Simulation summary

formula	symmetry	case	functional	calculated band gap E_g [eV]	experimental value
chalcopyrite AgInS2	I-42d	-	GGA-PBE	0.4	band gap = 1.9 eV (chalcopyrite)
MnPTe3	-	isolated sheet	rSCAN	0.0	-
MoB4 (molybdenum tetraboride)	Immm	-	AM05	0.0	-
Y2ScGaAlN5	Cm	-	B3LYP	2.5	-
InGaP2	P-4m2	on the lattice of InGaAs2	HSE	1.3	unstrained InGaP2 (alloy, F-43m): band gap = 1.9 eV (295 K)
Cd3BeZnSeTe4	C222	-	r²SCAN	1.4	-
Tl2CdGeTe4	I-42m	-2% uniaxial strain along [001]	GGA-PBE	0.4	-
ScSb3Se3Te3	Cm	under 3 GPa	HSE	0.5	-
zinc-blende mercury telluride	-	under 4 GPa	GGA-PBE	0.0	HgTe (zincblende, F-43m) at ambient pressure: band gap = 0.0 eV (298 K, zero-gap, direct)
KYAg10	P6/mmm	ε_[1-100] = -0.8%, uniaxial	vdW-DF	0.0	-
In2AlP2As	P3m1	-	PBE0	2.1	-
C14 YOs2	P6_3/mmc	biaxially strained by -4.5% in the (0001) plane	TPSS	0.0	unstrained YOs2 (C14, P63/mmc): band gap = 0 eV (a metal, no gap)